CoZr7O16 [P1]; r2SCAN; bulk modulus: 197 GPa
Cu6 Mg1 O8 [No. 225]; r2SCAN; bulk modulus: 148 GPa
GdO(NO3) [Aem2], (100) surface; r2SCAN+rVV10; semilocal electron affinity: 4.83 eV; semilocal ionisation energy: 8.19 eV
Mn5Ga [C2/m], (11-2) surface; r2SCAN; work function: 3.88 eV
Sc5Ni4Si6 [Immm], interstitial B; r2SCAN; binding energy of one added B atom: -1.29 eV; volume that one added B atom takes up: 3.0 Å³; change of the cell's net moment with one B atom added: 0.00 μB
Fe1 O6 Sc3 [No. 148], neutral O vacancy; r2SCAN; change of the net moment by a vacancy: 0.28 μB
CaCuF4 [I4/mcm]; r2SCAN+U; net magnetic moment: 0.00 μB per atom
Fe4 Ga1 [No. 87], (110)-oriented surface; r2SCAN; surface energy: 2.16 J/m²
ThFeAsN [P4/nmm], interstitial Be; r2SCAN (remark: may include the filling of a band); binding energy of one added Be atom: -1.62 eV
O8 Sm1 Tl1 W2 [No. 15]; r2SCAN; formation energy: -2.59 eV per atom
CsAg3Se2 [C2/m]; r2SCAN; volume: 26.4 Å³ per atom [experiment: volume = 26.02 Å³/atom (diffraction)]
S6 Tl2 Zr3 [No. 12]; r2SCAN, harmonic; lowest optical phonon at Γ (negative if imaginary) by r2SCAN: 31 cm⁻¹; highest phonon at Γ without the LO shift by r2SCAN: 338 cm⁻¹; lowest phonon among the waves that double the cell (negative if imaginary) by r2SCAN: 20 cm⁻¹; most imaginary phonon (negative, or 0 if there is none) by r2SCAN: 0 cm⁻¹; top of the phonon spectrum by r2SCAN: 364 cm⁻¹; mean phonon frequency by r2SCAN: 175 cm⁻¹
Sr4Al6WO16 [I-43m]; HSE06; theoretical least direct gap: 5.22 eV
Ag5 Pd3 [No. 65], (110)-oriented surface; r2SCAN; surface energy: 1.31 J/m²
Sn5 Te7 [No. 12], B interstitial; r2SCAN+rVV10; binding energy of one added B atom: -1.15 eV; volume that one added B atom takes up: 30.8 Å³; change of the cell's net moment with one B atom added: 0.00 μB
Sc3MgCu4 [R-3m]; r2SCAN; shear modulus: 47 GPa; Young's modulus: 120 GPa